DFT results

Q: What does rVV10 give for cubic KTaO₃?
A: The bulk modulus is 190 GPa.
Experimentally, KTaO3 (Pm-3m) has a bulk modulus of 230 GPa.

Task: estimate the HSEsol result for hübnerite (MnWO₄).
Answer: bulk modulus 147 GPa
When MnWO4 (P2/c) is measured, the bulk modulus is 131 GPa (single crystal, high-pressure single-crystal diffraction of Macavei and Schulz).

Q: What does optB88-vdW give for beta-SiC?
A: The isotropic shear modulus is 190 GPa, the isotropic Young's modulus is 438 GPa, the isotropic Poisson's ratio is 0.154, the elastic constant C11 is 386 GPa, the elastic constant C12 is 123 GPa and the elastic constant C13 is 123 GPa.
When SiC (F-43m) is measured, the shear modulus is 168.3 GPa (β, cubic), the Young's modulus is 480 GPa (β, single crystal, whisker), the Poisson's ratio is 0.17 (3C, 298 K, isotropic aggregate average from single-crystal elastic constants), the C11 is 395 GPa and the C12 is 142 GPa (cubic).

Q: What does revPBE give for rock-salt BaSe in Fm-3m (remark: without LO-TO splitting)?
A: The highest zone-center phonon frequency is 93 cm⁻¹.
In the lab, it shows a highest zone-centre phonon of 100 cm⁻¹ (infrared reflection TO mode).

Q: What does r2SCAN+D4 give for HoAu₂ in I4/mmm, No. 139?
A: The lattice constant a is 3.686 Å and the lattice constant c is 8.933 Å.
Experimentally, HoAu2 (I4/mmm) has a = 3.677, c = 8.942 Å (diffraction).

Task: estimate the PBE+D3 result for half-Heusler TiCoSn.
Answer: net magnetic moment 0.26 μB per atom
In experiments on it, the saturation moment per atom is 0.119 μB (C1_b half-Heusler).

Task: estimate the r2SCAN+D3 result for fluorite CaF₂.
Answer: lattice constant a 5.420 Å
Experimentally, it has a = 5.463 Å.

Task: estimate the HSEsol result for zircon (ZrSiO₄).
Answer: volume 10.7 Å³ per atom
As measured, ZrSiO4 (I41/amd) has a volume of 10.86 Å³/atom (diffraction).

Q: What does optB86b-vdW give for full-Heusler Ni₂NbSn?
A: The formation energy is -0.22 eV per atom.

Q: What does MS2 give for C15 ZrCo2 in Fd-3m?
A: The formation energy is -0.29 eV per atom.
As measured, it has a formation enthalpy of -107 kJ/mol (298 K, direct synthesis calorimetry).

Task: estimate the RPBE result for cubic perovskite BaTiO₃.
Answer: elastic constant C33 255 GPa, elastic constant C44 114 GPa and elastic constant C66 114 GPa
In the lab, BaTiO3 (Pm-3m) shows a C44 of 119 GPa (cubic).

Task: estimate the r2SCAN+D3, Reuss's bound, as under hydrostatic pressure result for CuMnO₂ in C2/m, No. 12.
Answer: bulk modulus 117 GPa
In the lab, it shows a bulk modulus of 116 GPa (monoclinic distorted delafossite, powder, synchrotron XRD in diamond anvil cell).